| crystal | space group | case | functional | remark | highest phonon wavenumber at q = 0 (without LO–TO splitting) [cm⁻¹] | experiment |
|---|---|---|---|---|---|---|
| monoclinic As2BIn4PSb2 | Cm, monoclinic | -1.6% equibiaxial strain in (001) | DFT-PBEsol | without LO-TO splitting | 580 | - |
| CdHfO3 | Cmcm | - | DFT-PBEsol | without LO-TO splitting | 678 | - |
| orthorhombic Au4MgTi | Cmmm, orthorhombic | - | DFT-r2SCAN | without LO-TO splitting | 257 | - |
| MnP-type PtGe | Pnma | - | DFT-HSE06 | without LO-TO splitting | 259 | - |
| tetragonal Co3Ga4Mn | P4/mmm, tetragonal | under uniaxial strain of +2% in the [001] direction | PET-OMat-S (machine-learned potential) | doubtful: it relaxed to a cell whose proportions differ from the given one's by over 8%; without LO-TO splitting | 245 | - |
| monoclinic CsLa2NaTe4 | P2/m, monoclinic | - | DFT-PBEsol | without LO-TO splitting | 149 | - |
| Sn3Ge4 | R-3m | - | DFT-PBEsol | without LO-TO splitting | 256 | - |
| trigonal Al3As2GaN2 | P3m1, trigonal | - | DFT-HSE06 | without LO-TO splitting | 712 | - |
| monoclinic As2In4NP | Cm, monoclinic | at 1 gigapascals | DFT-r2SCAN | without LO-TO splitting | 466 | - |
| rhombohedral AuBa2N | R-3m, rhombohedral | - | DFT-PBEsol | without LO-TO splitting | 338 | - |
| A15 IrNb3 | - | -0.5% equibiaxial strain in (001) | DFT-r2SCAN | without LO-TO splitting | 304 | - |
| skippenite (Bi2Se2Te) | R-3m, rhombohedral | -1.5% equibiaxial strain in (0001) | PET-OMat-S+D3(BJ) (machine-learned potential) | without LO-TO splitting | 174 | unstrained Bi2Se2Te (rhombohedral tetradymite-type, R-3m): highest zone-centre phonon = 159 cm⁻¹ (300 K, polarised micro-Raman) |
| rhombohedral B2CsNbO6 | R-3m, rhombohedral | - | DFT-PBEsol | without LO-TO splitting | 1204 | - |
| tetragonal La3RuZn2 | P4/mmm, tetragonal | -2.4% equibiaxial strain in (001) | DFT-HSE06 | without LO-TO splitting | 139 | - |
| cubic Nb3Ru | Fm-3m, cubic | at 15 gigapascals | DFT-r2SCAN | without LO-TO splitting | 252 | - |
| tetragonal As2Ga4NSb | I-42m, tetragonal | at 1 gigapascals | DFT-r2SCAN | without LO-TO splitting | 534 | - |
| cubic Fe3Ge | Pm-3m, cubic | -0.8% equibiaxial strain in (001) | DFT-HSE06 | without LO-TO splitting | 296 | - |
| rhombohedral As3Ga7N2P2 | R3m, rhombohedral | +0.75% equibiaxial strain in (0001) | PET-OMat-S (machine-learned potential) | without LO-TO splitting | 558 | - |
| Ba2SrWO6 | Fm-3m | - | HSEsol | without LO-TO splitting | 885 | - |
| trigonal N3ScTi2 | P-3m1, trigonal | - | PET-MAD-S 1.6 (machine-learned potential) | without LO-TO splitting | 581 | - |
| monoclinic Na2NiO4Zn | P2/m, monoclinic | under uniaxial strain of +2.4% in the [100] direction | DFT-r2SCAN | without LO-TO splitting | 565 | - |
| orthorhombic Al3As3GaSb | Pmm2, orthorhombic | - | DFT-r2SCAN | without LO-TO splitting | 378 | - |
| rhombohedral CdHg3Te4 | R3m, rhombohedral | at 2 gigapascals | PET-MAD-S 1.6 (machine-learned potential) | without LO-TO splitting | 157 | - |
| tetragonal BeCd3Te4 | I-42m, tetragonal | - | DFT-PBEsol | without LO-TO splitting | 431 | - |